DFT results

1T-palladium ditelluride (biaxially strained by +1.2% in the (0001) plane) was studied in PBE, where its volume per atom equals 26.4 Å³/atom. Experimentally, unstrained PdTe2 (P-3m1) has a volume of 23.90 Å³/atom (113 K, diffraction).

Within r²SCAN+D3(BJ), KLaHf2O6 in Fm-3m, No. 225 is found to have a volume per atom of 13.8 Å³/atom.

Within SevenNet-l3i5 (machine-learned potential), RuRh3Co2 in C2/m, No. 12 (biaxially strained by +1.2% in the (001) plane) is found to have a volume per atom of 13.4 Å³/atom.

FeZn3Ge2O8 in P2_1/c, No. 14 was studied in PBE+U, where its volume per atom equals 11.7 Å³/atom.

rock-salt hafnium mononitride was studied in PBE, where its volume per atom equals 11.7 Å³/atom. When it is measured, the volume is 11.53 Å³/atom (diffraction).

Fe7Co in Im-3m (-1% biaxial strain in the (001) plane) was studied in r2SCAN, where its volume per atom equals 11.5 Å³/atom.

Within PBE, MnFe2Si in R-3m, No. 166 (biaxially strained by +0.75% in the (11-20) plane) (remark: doubtful) is found to have a volume per atom of 11.0 Å³/atom. When unstrained MnFe2Si (Fm-3m) is measured, the volume is 10.92 Å³/atom (diffraction).

Within PBEsol, TiW in Pm-3m, No. 221 (biaxially strained by -1% in the (001) plane) is found to have a volume per atom of 15.4 Å³/atom.

PtAl3 in R-3m, No. 166 was studied in PBEsol, where its volume per atom equals 15.6 Å³/atom.

Within PBE, LuNbO4 in Pmc21 is found to have a volume per atom of 12.2 Å³/atom.

ordered Hf0.5Zr0.25Ti0.25O2 in C222, No. 21 (biaxially strained by +4.5% in the (001) plane) was studied in PBEsol, where its volume per atom equals 13.7 Å³/atom.

RbCrTa2O7 in Pmc2_1, No. 26 was studied in PBE+U, where its volume per atom equals 14.1 Å³/atom.

In2Ga2SeTe3 in Fmm2 was studied in RPBE, where its volume per atom equals 32.8 Å³/atom.

Within r2SCAN, ordered Sn0.1Ge0.9 in Imm2, No. 44 is found to have a volume per atom of 24.0 Å³/atom.

tetrataenite (FeNi) was studied in PET-OMat-S (machine-learned potential), where its volume per atom equals 11.2 Å³/atom. When it is measured, the volume is 11.49 Å³/atom (diffraction).

Within Stillinger-Weber (force field), ordered Cd0.5Hg0.5S in Pmm2, No. 25 is found to have a volume per atom of 25.0 Å³/atom.

Hg2ZnTe3 in Imm2, No. 44 (under uniaxial strain of -1.5% in the [100] direction) was studied in MACE-MPA-0 (machine-learned potential), where its volume per atom equals 34.3 Å³/atom.

Pt5Ni3Ge2Si6 in Pm, No. 6 (under uniaxial strain of +1.5% in the [100] direction) was studied in PBE, where its volume per atom equals 14.7 Å³/atom.

Within AM05, ordered Li3P0.5As0.5 in P-6m2, No. 187 (biaxially strained by +3% in the (10-10) plane) is found to have a volume per atom of 16.3 Å³/atom.

TiCrC in R3m, No. 160 was studied in MACE-MPA-0 (machine-learned potential), where its volume per atom equals 11.0 Å³/atom.

Within PBEsol, TiP (titanium monophosphide) in Fm-3m, No. 225 (initially in the B1 phase) is found to have a volume per atom of 15.0 Å³/atom.

Within PBEsol, PtNi3Ge4 in Pm, No. 6 (biaxially strained by +0.75% in the (100) plane) is found to have a volume per atom of 14.0 Å³/atom.

CuInGeS4 in I-4, No. 82 was studied in LDA, where its volume per atom equals 20.9 Å³/atom.

Within PBE, CuCr2O4 (copper(II) chromite) in Imma, No. 74 is found to have a volume per atom of 10.3 Å³/atom. Experimentally, CuCr2O4 (I41/amd) has a volume of 10.13 Å³/atom (295 K, diffraction).